| formula | space group | system | theory | remark | result | experiment |
|---|---|---|---|---|---|---|
| CoRhAl4 | R-3m | (11-20) surface, 6.1 Å film | PET-OMat-S (machine-learned potential) | - | surface energy 1.37 J/m² | - |
| Ta2HfC3 | I4/mmm | (001) face, 20.2 Å slab | rev-vdW-DF2 | - | work function 3.88 eV | - |
| orthorhombic NiGe | - | (100) face, 10.5 Å slab | DFT-LDA | - | mean distance to the nearest neighbour 2.315 Å; distance between the film's outermost nuclei 9.695 Å; shortest distance between two atoms 2.279 Å | - |
| BiTe | P-3m1 | Pb substituting for Bi (site 1 of 3), 1 in 18 | revPBE+D3(BJ) | doubtful: it includes the strain energy of another functional's geometry | substitution energy -0.08 eV | - |
| Al3Cu | P4/mmm | neutral aluminum-site vacancy (VAl) (next to 8 Al and 4 Cu), 32-atom supercell | DFT (PBE) | doubtful | density of states within about 0.4 eV of the Fermi level 0.373 states/eV per atom | - |
| ordered In0.375Ga0.625As | Amm2 | neutral indium on the arsenic site (InAs) (site 1 of 5), 32-atom supercell | SCAN | - | calculated gap between filled and empty levels 0.000 eV | - |
| LaBC | I4mm | (100) surface, 6.0 Å film | LDA+SOC | - | work function 3.68 eV | - |
| GaAl4As3Sb2 | Cm | neutral As-on-Al antisite (next to 2 As and 2 Sb), 30-atom cell, from the pure elements | DFT (PBEsol) | - | formation energy 1.71 eV | - |
| SnGeS2Se2 | Pm | - | rev-vdW-DF2 | doubtful: it includes the strain energy of another functional's geometry | formation energy -0.26 eV per atom | - |
| Co2Fe3Mn3 | P-4m2 | nickel-for-iron substitution (NiFe) (next to 4 Fe and 4 Mn), 16.7% Ni doping | DFT-LDA | - | density of states within about 0.4 eV of the Fermi level 1.420 states/eV per atom; spin polarisation near the Fermi level 7.58 %; net spin moment of the cell 28.29 μB; largest spin moment on one atom 2.407 μB | - |
| In6Se5S | Cm | 2D slab, 1 layer thick | PBE+D3(BJ) | - | calculated band gap 1.70 eV | - |
| InI | C2/c | zinc-for-indium substitution (ZnIn), 1 in every 14 substituted | DFT-LDA | - | calculated widest gap near the Fermi level 0.639 eV; calculated gap between filled and empty levels 0.000 eV | - |
| Ga3Al2As3Sb2 | I-4m2 | (100) surface, 6.3 Å film | DFT (PBE) | - | mean distance to the nearest neighbour 2.530 Å; distance between the film's outermost nuclei 4.948 Å; shortest distance between two atoms 2.475 Å | - |
| NiFe2 | P-3m1 | (0001) face, 7.2 Å slab | DFT (PBEsol) | - | magnetic moment 2.10 μB per atom | - |
| SrAu2As2 | P4/nmm | (100) surface, 4.5 Å film | PET-OMAD-S (machine-learned potential) | - | surface energy 0.53 J/m² | - |
| Mn2NiAuSb2 | R3m | (11-20) surface, 8.6 Å film | DFT (PBEsol) | - | magnetic moment 1.48 μB per atom | - |
| Mo2W2Te5SSe2 | Cm | antimony-for-tellurium substitution (SbTe) (site 4 of 5), 1 in every 10 substituted | rVV10 | - | substitution energy 1.10 eV | - |
| zinc-blende MgSe | F-43m | (110) face, 6.3 Å slab | DFT (PBEsol) | - | surface energy 0.53 J/m² | - |
| Li3AlGa2S3Se3 | Cm | - | r²SCAN+SOC | doubtful: it includes the strain energy of another functional's geometry | formation energy -1.05 eV per atom | - |
| LiGaCl4 | C2/m | - | PBE+D3(BJ) | - | calculated band gap 3.23 eV | - |
| cubic CdTe | F-43m | (110) face, 11.6 Å slab | DFT (PBEsol) | - | calculated smallest direct gap 1.306 eV | bulk CdTe (zinc blende, F-43m): band gap 1.5 eV |
| GaTlTe2 | I4/mcm | (101) face, 5.3 Å slab | LAK | - | electron affinity 3.88 eV | - |
| RuWN | P4/nmm | neutral tungsten-site vacancy (VW), 24-atom host supercell, chemical potentials taken from the elemental phases | DFT-LDA | doubtful: it includes the strain energy of another functional's geometry | formation energy -0.34 eV | - |
| MnAu2 | I4/mmm | (110) surface, 11.8 Å film | DFT (PBEsol) | - | density of states within about 0.2 eV of the Fermi level 0.452 states/eV per atom; spin polarisation near the Fermi level -23.82 %; largest spin moment on one atom 3.879 μB | - |
| YFeNiPt3 | P-6m2 | - | r2SCAN meta-GGA | doubtful: it includes the strain energy of another functional's geometry | formation energy -0.60 eV per atom | - |
| Mo3Ti2 | - | (100)-oriented slab, slab thickness ca. 13 Å, Miller indices {211} referred to the underlying cubic lattice | DFT (PBE) | - | work function 2.76 eV | - |
| rock-salt BaS | Fm-3m | - | r2SCAN meta-GGA | - | volume 33.4 Å³ per atom | volume 32.58 Å³/atom (diffraction) |
| Nb2Zr2Sr2BaO12 | R3m | - | DFT (PBEsol) | - | electron effective mass 0.53 electron masses | - |
| CuInS2 | P3m1 | - | DFT (PBE) | - | volume 22.0 Å³ per atom | CuInS2 (I-42d): volume 21.04 Å³/atom (diffraction) |
| wurtzite ZnO | - | (10-10) face, 8.5 Å slab | HSE06@PBE | - | calculated band gap 2.63 eV | bulk ZnO (P63mc): band gap 3.24 eV (powder, diffuse reflectance) |
| AlGa4InP6 | P1 | neutral indium self-interstitial (In_i), 24-atom host supercell, chemical potentials taken from the elemental phases | DFT (PBE) | doubtful: it includes the strain energy of another functional's geometry | formation energy 3.86 eV | - |
| Co7Zr4Si6 | Im-3m | hafnium-for-zirconium substitution (HfZr), 1 in every 8 substituted | SevenNet-l3i5 (machine-learned potential) | - | substitution energy 0.01 eV | - |